## half-Heusler VFeSb
PBEsol results
remark: without LO-TO splitting
highest zone-center phonon frequency: 287 cm-1

## YCI, sheet, +2.25% uniaxial strain along a shortest lattice vector
PET-OMat-S (machine-learned potential) results
energy relative to the unstrained cell: 3.331 meV/atom
uniaxial stress, positive in tension: 1.972 N/m

## MgZnO2 (space group R-3m), -1.5% biaxial strain in the (0001) plane
rigid-ion Morse (force field) results
lowest optical phonon at the zone centre (negative if imaginary): 207.1 cm⁻¹

## AuBiTe2 (space group R3m)
PBEsol results
remark: doubtful
lattice constant c: 23.34 Å

## MgSnSeTe (space group #187), at p = 1.5 GPa
rev-vdW-DF2 results
density of states within about 0.2 eV of the Fermi level: 0.542 states/eV per atom

## In<sub>5</sub>Cl<sub>9</sub> (space group #167), -2.4% equibiaxial strain in (0001)
LAK results
computed band gap: 3.22 eV

## NdZnSbO (space group #129)
LDA results
density of states within about 0.2 eV of the Fermi level: 2.646 states/eV per atom
spin polarisation near the Fermi level: 95.79 %
largest spin moment on one atom: 2.954 μB

## K<sub>4</sub>Sb<sub>3</sub> (space group #63)
PET-OMat-S (machine-learned potential) results
volume: 41.3 Å³/atom

## zinc-blende ZnSe (space group #216), +2.4% equibiaxial strain in (001)
Stillinger-Weber (force field) results
energy relative to the unstrained cell: 7.795 meV/atom
mean in-plane stress, positive in tension: 2.329 GPa

## CuAg<sub>2</sub>TeS<sub>3</sub>Cl (space group #8)
PBEsol results
computed band gap: 1.03 eV

## MoReS4 (space group Cm)
rev-vdW-DF2 results
lattice constant a: 12.42 Å
lattice constant b: 3.136 Å
lattice constant c: 5.498 Å
density: 6.437 g/cm³
mean distance to the nearest neighbour: 2.395 Å
β of the conventional cell: 98.61 °

## IrCoNiSi6 (space group I4mm), -3% biaxial strain in the (001) plane
PET-MAD-S 1.6 (machine-learned potential) results
energy relative to the unstrained cell: 12.29 meV/atom
mean in-plane stress, positive in tension: -4.848 GPa

## NaLi2Bi3S6 (space group C2/m), +1.5% biaxial strain in the (010) plane
PBE+D4 results
remark: doubtful
hole mass (harmonic mean over directions): 0.900 m_e

## cubic perovskite cesium cadmium fluoride (space group #221)
PBEsol results
volume: 17.9 Å³/atom

## InAl<sub>3</sub>P<sub>2</sub>As<sub>2</sub> (space group #160), at p = 2 GPa
PBE+D3 results
mean electron effective mass: 0.34 m_e

## La<sub>3</sub>YO<sub>6</sub> (space group #8)
PBEsol results
computed band gap: 3.84 eV

## W<sub>2</sub>MoO<sub>9</sub> (space group #65), -1.5% equibiaxial strain in (001)
PBEsol results
lattice constant a: 7.296 Å
lattice constant b: 12.61 Å
lattice constant c: 3.809 Å
density: 5.760 g/cm³
mean distance to the nearest neighbour: 1.886 Å
shortest distance from W to its first shell of neighbours: 1.886 Å

## NbSiC<sub>2</sub> (space group #156), uniaxially strained by +0.75% along [1-100]
PBEsol results
lattice constant a: 3.204 Å
lattice constant c: 16.47 Å
density: 4.955 g/cm³
mean distance to the nearest neighbour: 1.957 Å
shortest distance from Nb to its first shell of neighbours: 2.038 Å
longest distance from Nb to its first shell of neighbours: 2.159 Å

## Hf<sub>2</sub>W<sub>2</sub>C<sub>3</sub> (space group #166), uniaxially strained by +1.5% along [0001]
r2SCAN results
density of states within about 0.2 eV of the Fermi level: 0.494 states/eV per atom

## Ti<sub>2</sub>TaCu<sub>3</sub> (space group #156)
r2SCAN+SOC results
remark: doubtful: it includes the strain energy of another functional's geometry
formation energy: 0.21 eV/atom

## Li4Fe3NiO8 (space group R-3m), -1.2% biaxial strain in the (0001) plane
PBEsol results
largest spin moment on one atom: 1.122 μB
mean in-plane stress, positive in tension: -4.237 GPa

## YTiAl<sub>2</sub>O<sub>6</sub> (space group #146)
MACE-MPA-0 (machine-learned potential) results
bulk modulus: 184 GPa

## hexagonal-diamond Ge (space group P63/mmc), +1.5% biaxial strain in the (0001) plane
PBE results
volume: 24.7 Å³/atom
measured: unstrained Ge (Fd-3m): volume = 22.63 Å³/atom (diffraction)

## SnSi<sub>5</sub>C<sub>6</sub> (space group #156), +1.5% equibiaxial strain in (10-10)
HSE06@PBE results
computed smallest direct gap: 3.368 eV

## SrLaCuO<sub>4</sub> (space group #107)
PBEsol results
density of states within about 0.2 eV of the Fermi level: 0.261 states/eV per atom

## Na<sub>4</sub>VF<sub>7</sub> (space group #1)
r2SCAN results
largest spin moment on one atom: 1.860 μB

## TiNiSi2 (space group P4/mmm)
WC results
remark: doubtful: it includes the strain energy of another functional's geometry
formation energy: -0.57 eV/atom

## ScCu<sub>2</sub>AlO<sub>4</sub> (space group #164)
PBE results
formation energy: -2.14 eV/atom

## RuCo<sub>3</sub>GeSi<sub>3</sub> (space group #146), uniaxially strained by +1.6% along [11-20]
PBE results
density of states within about 0.2 eV of the Fermi level: 0.582 states/eV per atom
spin polarisation near the Fermi level: -54.86 %
largest spin moment on one atom: 0.311 μB
energy relative to the unstrained cell: 2.229 meV/atom
uniaxial stress, positive in tension: 3.606 GPa

## WSiC2 (space group P63mc), -3% uniaxial strain along [11-20]
CHGNet 0.3.0 (machine-learned potential) results
energy relative to the unstrained cell: 5.322 meV/atom
uniaxial stress, positive in tension: -5.030 GPa

## Zr<sub>2</sub>In<sub>3</sub>Al<sub>3</sub> (space group #115)
PET-OMAD-S (machine-learned potential) results
formation energy: -0.33 eV/atom

## PtAu (space group P4/mmm)
PBE results
volume: 16.7 Å³/atom